Computed values

We ran PBEsol on IrSi3 (P63mc) and found that its enthalpy of formation is 0.0 eV/atom.
In experiments on CuH (P63mc), the formation enthalpy is 5.1 kcal/mol (298 K). We ran HSEsol on copper hydride (CuH) (No. 186) and found that its enthalpy of formation is 0.0 eV/atom.
As measured, FePt3 (Pm-3m) has a formation enthalpy of -82.78 kJ/mol, or -0.2145 eV/atom (high-temperature direct synthesis calorimetry). We ran PET-OMat (a learned potential that was trained on PBE), at its own relaxed structure and not DFT's on L12 FePt3 (Pm-3m) and found that its enthalpy of formation is -0.2 eV/atom.
Experiment gives Mn3Si (Fm-3m) a formation enthalpy of -25.6 kcal/mol (298 K). When Mn3Si (Fm-3m) is calculated with BEEF-vdW, the enthalpy of formation is -0.3 eV/atom.
Experiment gives Be2C (Fm-3m) a formation enthalpy of -28 kcal/mol (cubic). When antifluorite Be2C is calculated with r2SCAN+D3, the enthalpy of formation is -0.3 eV/atom.
Experiment gives WBi2O6 (Pca21) a formation enthalpy of -1.659 eV/atom (oxide-melt solution calorimetry). We ran optB86b-vdW on orthorhombic WBi2O6 (No. 29) and found that its enthalpy of formation is -1.9 eV/atom.
In the lab, NdPO4 (P21/c) shows a formation enthalpy of -1965 kJ/mol (monazite, powder, 298.15 K, high temperature drop solution calorimetry). We ran HSE06+D3 on monazite-(Nd) (NdPO4) and found that its enthalpy of formation is -3.2 eV/atom.
We ran r²SCAN on InHf2C MAX phase (No. 194) and found that its enthalpy of formation is -0.8 eV/atom.
Measurements on Rh3Sc (Pm-3m) find a formation enthalpy of -207 kJ/mol (give or take 0.015, by direct synthesis calorimetry). When L12 Rh3Sc is calculated with vdW-DF-cx, the enthalpy of formation is -0.6 eV/atom.
In experiments on BaBr2 (Pnma), the formation enthalpy is -755.3 kJ/mol (298 K). When orthorhombic BaBr2 is calculated with HSEsol, the enthalpy of formation is -2.5 eV/atom.
We ran LDA on ZnCu2GeSe4 (No. 82) and found that its enthalpy of formation is -0.3 eV/atom.
When MnGeP2 (I-42d) is calculated with revTPSS, the enthalpy of formation is 0.0 eV/atom.
We ran r²SCAN on Ba3P3O10Cl (Pca21) and found that its enthalpy of formation is -2.9 eV/atom.
When NaTl-type InLi is calculated with HSE06+D3, the enthalpy of formation is -0.4 eV/atom.
Experimentally, ZrFe2 (Fd-3m) has a formation enthalpy of -75 kJ/mol. When C15 ZrFe2 (Fd-3m) is calculated with revTPSS, the enthalpy of formation is -0.3 eV/atom.
We ran PBE on cesium copper sulfide (CsCuS6) (No. 2) (remark: it relaxed far from the starting structure) and found that its enthalpy of formation is -0.3 eV/atom.
We ran BEEF-vdW on α-BaZn2As2 (Pnma) and found that its enthalpy of formation is -0.7 eV/atom.
When thallium bismuth sulfide (TlBiS2) (No. 166) is calculated with PBE, the enthalpy of formation is -0.4 eV/atom.
As measured, TmAs (Fm-3m) has a formation enthalpy of -72.8 kcal/mol (NaCl structure). When rock-salt TmAs is calculated with MS2, the enthalpy of formation is -1.6 eV/atom.
When NaAsS2 (No. 14) is calculated with optB86b-vdW, the enthalpy of formation is -0.7 eV/atom.
We ran r2SCAN+D3 on cesium thulium cadmium telluride (CsTmCdTe3) (No. 63) and found that its enthalpy of formation is -1.3 eV/atom.
We ran r2SCAN+D3 on potassium niobium oxide (KNb3O8) (No. 63) and found that its enthalpy of formation is -2.8 eV/atom.
When Na2Zn3Se4O12 (No. 15) is calculated with SCAN, the enthalpy of formation is -1.3 eV/atom.
Experimentally, Al2Mn3Si3O12 (Ia-3d) has a formation enthalpy of -5693.6 kJ/mol (spessartine, 298 K). We ran optB86b-vdW on spessartine garnet Al2Mn3Si3O12 and found that its enthalpy of formation is -2.6 eV/atom.